Calculated properties

* tetragonal CaCuFeP2 (I-4m2, no. 119): vdW-DF2 (remark: not the ground state; doubtful: it relaxed to a cell whose proportions differ from the given one's by over 8%) magnetic moment per atom 0.46 Bohr magnetons per atom
* tetragonal UGeTe (I4/mmm, no. 139): hybrid DFT (HSE06) magnetic moment per atom 0.67 Bohr magnetons per atom
* tetragonal CsMnOSe (P4/nmm, no. 129): DFT (r2SCAN) (remark: not the ground state) magnetic moment per atom 1.00 Bohr magnetons per atom
* Sr2NiO3Br (P4/nmm), on the lattice of Sr2NiO3Cl: hybrid DFT (HSE06) magnetic moment per atom 0.14 Bohr magnetons per atom
* orthorhombic Ni3Fe (Pmmn, no. 59), (001)-plane biaxial strain: -1%: DFT (PBEsol) magnetic moment per atom 1.12 Bohr magnetons per atom [experimental value: unstrained Ni3Fe (Pm-3m): saturation moment per atom 1.183 μB (magnetic induction)]
* Y3FeInS7 (P63), on the lattice of La3FeInS7: SCAN+rVV10 magnetic moment per atom 0.33 Bohr magnetons per atom
* tetragonal Sc2CrNi9 (P4/mmm, no. 123): AM05 magnetic moment per atom 0.07 Bohr magnetons per atom
* trigonal RuAg3Co2 (P3m1, no. 156), constrained to the RuNi3Co2 lattice: mTASK magnetic moment per atom 0.69 Bohr magnetons per atom